Calculated properties

Ga2SiO5 in Pnnm | HSE06 hybrid DFT | calculated minimum direct band gap 5.40 eV
ZnSnF$_{6}$ in R$\bar{3}$ | r2SCAN meta-GGA | total magnetic moment per atom 0.00 μ_B/atom
VMnB$_{3}$(101) in Cmcm | r2SCAN meta-GGA | workfunction 4.71 eV
TaCo2B in Pnma | r2SCAN meta-GGA | calculated electronic band gap 0.00 eV
CaSiO$_{3}$ in P2$_{1}$/c | r2SCAN meta-GGA | E$_{form}$ -3.25 eV/atom [observed: CaSiO3 (triclinic, P-1): formation enthalpy -1635 kJ/mol]
CaFe2As2 in I4/mmm | r2SCAN meta-GGA | shear elastic modulus 24 GPa | elastic modulus (E) 63 GPa
SrW2O6 in C2/m | r2SCAN meta-GGA | bulk elastic modulus 111 GPa
Ag$_{2}$CdGeTe$_{2}$Se$_{2}$ in C2 | r²SCAN+rVV10 | volume 28.8 Å^3/atom
TaMnCo$_{4}$ in F$\bar{4}$3m | r2SCAN meta-GGA | total magnetic moment per atom 1.55 μ_B/atom
Bi$_{2}$CoFeO$_{6}$ in R3 | HSE06 hybrid DFT | calculated minimum direct band gap 3.04 eV | density ρ 8.92 g/cm^3 | ΔE vs. competing phases 86 meV atom⁻¹
NaSb in P2$_{1}$/c | HSE06 hybrid DFT | calculated electronic band gap 0.89 eV [observed: band gap 0.82 eV]
CsSnSbTe$_{3}$ in P2$_{1}$/m, gap: G0W0, wavelength: 589, thickness: 500 | r²SCAN+rVV10 with independent particles and G0W0's gap, at long wavelengths | zero-frequency IPA refractive index n(0) 3.43 | independent-particle birefringence Δn in the long-wavelength limit 0.814
RuSi$_{2}$ in Cmce, temperature: 300 | Boltzmann equation in PET-MAD, on a structure that the potential relaxed and DFT didn't | coherence fraction κ$_{C}$/κ$_{L}$ at 300 K (MLIP, BTE) 3.49 % | 4ph share of the total scattering rate of heat-carrying phonons at 300 K (phonon BTE with an ML potential) 2.7 % | Λ$_{50}$ at 300 K (phonon BTE, MLIP) 49.7 nm | MLIP lattice thermal conductivity in the a direction at 300 K from the phonon BTE 14.56 W m⁻¹ K⁻¹ | lattice thermal conductivity κ$_{b}$ at 300 K from BTE calculations with an ML potential 14.10 W m⁻¹ K⁻¹ | lattice contribution to the c-axis thermal conductivity at 300 K from Boltzmann transport theory with a machine learning potential (MLP) 14.25 W m⁻¹ K⁻¹
LaAg$_{2}$Bi$_{2}$ in Cmcm | the RPA on the bulk modulus (on r²SCAN's orbitals) | random phase approximation (RPA) bulk modulus B 67.2 GPa
MgZr$_{4}$O$_{9}$ in C2/m | r2SCAN meta-GGA | total magnetic moment per atom 0.00 μ_B/atom
Ni3Sn-type Mn$_{3}$Sn | r2SCAN meta-GGA | bulk elastic modulus 76 GPa [observed: bulk modulus 64.5 GPa (hexagonal kagome, antiferromagnetic, single crystal, 300 K, resonant ultrasound spectroscopy)]
V(BF$_{4}$)$_{2}$ in C2/m | r²SCAN+U+rVV10 | E$_{form}$ -3.00 eV/atom
CoOF in P2$_{1}$ | r²SCAN+U | maximum altermagnetic splitting ΔE$_{max}$ 0.18 eV | average altermagnetic spin splitting 0.038 eV | stabilization energy of the best altermagnetic state over the best non-altermagnetic state 7.2 meV per magnetic atom
Fe$_{3}$Ge(111) in Pm$\bar{3}$m | r2SCAN meta-GGA | workfunction 4.65 eV
P$_{4}$O$_{7}$Se in P$\bar{1}$ | HSE06+D3 | calculated electronic band gap 4.66 eV
HAsO$_{3}$ in P$\bar{1}$ | r²SCAN+rVV10 | volume 10.7 Å^3/atom
MgRuO4 in P2/c | r2SCAN meta-GGA | bulk elastic modulus 146 GPa
SbO$_{2}$ in Pna2$_{1}$ | r2SCAN meta-GGA | bulk elastic modulus 106 GPa [observed: bulk modulus 143 GPa (α)]
La3ScO6 in R-3 | HSE06 hybrid DFT | calculated electronic band gap 5.63 eV
petedunnite (CaZnSi2O6) in C2/c | HSE06 hybrid DFT | calculated minimum direct band gap 6.36 eV
Li$_{3}$Ca$_{2}$SbO$_{6}$ in C2/m | r2SCAN meta-GGA | E$_{form}$ -2.40 eV/atom
HfCrSi in Pnma | r2SCAN meta-GGA | total magnetic moment per atom 0.00 μ_B/atom
half-Heusler ThRhSb | the relaxation of a second structure type (r²SCAN) | DFT energy gap difference (ZrBeSi-type minus starting phase) -0.91 eV | change in volume ΔV/V$_{0}$ upon adopting the ZrBeSi prototype structure -5.7 %
SrCaMgP$_{2}$ in P3m1 | r2SCAN meta-GGA | bulk elastic modulus 50 GPa
K$_{2}$Al$_{2}$As$_{2}$O$_{7}$ in P$\bar{3}$m1 | r2SCAN meta-GGA | total magnetic moment per atom 0.00 μ_B/atom
Sc$_{6}$Ni$_{2}$Ru in Immm | r2SCAN meta-GGA | calculated electronic band gap 0.00 eV
L12 CoNi$_{3}$ | r2SCAN meta-GGA | density ρ 9.16 g/cm^3 | ΔE vs. competing phases 29 meV atom⁻¹ | atomisation energy per atom 4.66 eV/atom | total density of states (TDOS) at E$_{F}$ 1.27 per eV per atom